Computed values

We ran GGA-PBEsol on Ru₃ZnSi₂ (space group P4/mmm) (pressurized to 6 GPa) and found that its volume is 12.3 Å³ per atom.

We ran r²SCAN on Sc₂S₂Te (space group Immm) and found that its volume is 25.2 Å³ per atom.

We ran HSE on Ta₃HfO₈ (space group I4/mmm) (remark: doubtful: the cell's symmetry or starting geometry may have kept it from a lower structure) and found that its volume is 10.3 Å³ per atom.

We ran rSCAN on Ru (space group Fm3̄m) (under biaxial strain of +1% in the (111) plane) and found that its volume is 13.8 Å³ per atom. In the lab, unstrained Ru (P63/mmc) shows a volume of 13.57 Å³/atom (diffraction).